First-principles data

| Formula | Symmetry | Case | expt. | Theory | Remark | Result |
|---|---|---|---|---|---|---|
| HfZrTiSiO8 | No. 3 | - | - | SevenNet-0 (machine-learned potential) | - | modulus of rigidity (Hill average) 46.76 GPa; aggregate Young's modulus Y (VRH) 129.2 GPa; maximum zone-centre phonon frequency ω_max of the modelled cell 832.3 cm⁻¹; Poisson's ratio (Hill) 0.382; polycrystalline longitudinal sound velocity 6.778 km s⁻¹; transverse elastic wave velocity in the polycrystal 2.964 km s⁻¹ |
| CdSnPSb | R3m | (11-20) surface, 4.4 Å film | - | PBE | - | mean NN distance 2.558 Å; geometric slab thickness excluding atomic radii 2.739 Å; shortest interatomic distance 2.457 Å |
| BiSb3Te6 | No. 8 | neutral vacant Te site (site 4 of 6), supercell size: 30 atoms, reference: pure elements | - | MACE-MPA-0+D3(BJ) (machine-learned potential) | - | energy of formation 1.41 eV |
| NbMoS4 | No. 187 | neutral S antisite on the Nb site, supercell size: 24 atoms, reference: pure elements | - | PET-MAD-S 1.6 (machine-learned potential) | doubtful: it includes the strain energy of another functional's geometry | energy of formation 5.60 eV |
| GaAlNAs | No. 156 | - | - | r²SCAN | - | a 3.599 Å; unit-cell parameter c 11.86 Å |
| cubic SrF2 | Fm-3m | neutral F vacancy, 24-atom cell, F-rich | - | SevenNet-l3i5+D3(BJ) (machine-learned potential) | - | energy of formation 6.60 eV |
| indium(III) nitride | - | substitutional Si on the N site, (0001)-oriented, in-plane biaxial strain of -1.5%, 1 of 18 sites doped | - | LDA | doubtful: it includes the strain energy of another functional's geometry | energy of substitution 3.78 eV |
| HfZrTiN3 (010) | No. 44 | slab thickness = 4.5 Å | - | PBE | - | DOS within ~0.2 eV of EF 0.563 states/eV per atom |
| In2Ga3AlN6 | No. 156 | substitutional O on the N site (site 2 of 6), 1 out of 18 | - | PBE | doubtful | energy of substitution -1.82 eV |
| WMoN2 | No. 164 | - | - | PET-OMAD-S (machine-learned potential) | - | C44 296.5 GPa |
| In2Ga2SSe3 | Cm | sheet, 1 layer | - | r2SCAN+D3(BJ) | doubtful | ionization potential 6.43 eV |
| β-quartz germanium oxide | No. 180 | - | GeO2 (P42/mnm): volume = 9.20 Å³/atom (diffraction) | PBE+D3 | - | atomic volume 16.7 Å³/atom |
| Mo3Al | Immm | (010) surface, 4.4 Å film | - | PW91 | - | surface energy per unit area 2.42 J/m^2 |
| GeSiC2 | No. 186 | - | - | PBEsol | - | a 3.151 Å; unit-cell parameter c 10.32 Å |
| MgGeTi2O6 | No. 146 | - | - | LDA | - | compression modulus 165 GPa |
| Hf2CN | No. 123 | - | - | CHGNet 0.3.0 (machine-learned potential) | - | elastic Debye temperature θD 351.1 K |
| Mg4GeSiO8 | No. 156 | neutral interstitial Ge, 28-atom supercell | - | PBEsol | - | computed largest energy gap near the Fermi level 1.381 eV; computed HOMO-LUMO gap 1.381 eV |
| Ta3W2Cr3N4 | No. 99 | substitutional C on the N site (next to 5 Ta and 1 W), 25% C doping | - | revPBE | - | DOS within ~0.4 eV of EF 0.399 states/eV per atom |
| Pb4C3Ge | No. 115 | - | - | r2SCAN+SOC | doubtful | DOS within ~0.4 eV of EF 0.193 states/eV per atom |
| CsRbHfF6 | No. 156 | - | - | PET-MAD-S 1.6 (machine-learned potential) | - | atomic volume 18.3 Å³/atom |
| InGaAl2P4 (11-20) | No. 160 | slab thickness = 3.9 Å | - | HSE06+D3(BJ) | - | ionization potential 6.26 eV |
| HfTiS4 (010) | No. 7 | slab thickness = 6.2 Å | - | r²SCAN | - | E_vac − E_CBM 5.38 eV |
| Ga5P4As | No. 8 | - | GaP0.8As0.2 (alloy, F-43m): band gap = 2.06 eV (polycrystal, indirect, photovoltaic and luminescence) | PBE | - | computed band-gap energy 1.23 eV |
| TaTi3Si3Ge | No. 25 | neutral Si antisite on the Ti site (site 3 of 3), 32-atom supercell | - | r²SCAN | - | average outward displacement of the defect's nearest neighbors 0.041 Å; maximum host-atom displacement Δr_max 0.382 Å |
| 3R-tungsten disulphide | No. 160 | sheet, 5-layer slab | bulk WS2 (3R, R3m): smallest direct gap = 2.06 eV (77 K, A exciton transition energy, exciton binding not added) | LDA | - | computed minimum direct band gap 1.578 eV |
| Si2N2O | Cmc21 | - | volume = 11.70 Å³/atom (diffraction) | LDA | - | atomic volume 11.8 Å³/atom |
| tetragonal strontium titanium oxide | No. 140 | neutral vacant Sr site, supercell size: 40 atoms, reference: pure elements | - | MACE-MPA-0 (machine-learned potential) | - | energy of formation 7.70 eV |
| Si2CGe | No. 156 | neutral vacant Si site (site 5 of 6), 36-atom supercell | - | GFN1-xTB (tight binding) | - | DOS within ~0.4 eV of EF 0.269 states/eV per atom |
| RbLaO2 | No. 166 | substitutional P on the O site, 1 out of 14 | - | PBE | - | cell spin magnetic moment 1 μ_B |
| SrPbCl4 (11-20) | No. 166 | slab thickness = 10.0 Å | - | PBE | - | surface energy per unit area 0.16 J/m^2 |
| VNbSe4 (100) | No. 65 | slab thickness = 8.7 Å | - | PBEsol | - | surface energy per unit area 0.37 J/m^2 |
| W2Mo5 (001) | No. 12 | slab thickness = 5.2 Å | - | PBEsol | - | DOS within ~0.2 eV of EF 1.141 states/eV per atom |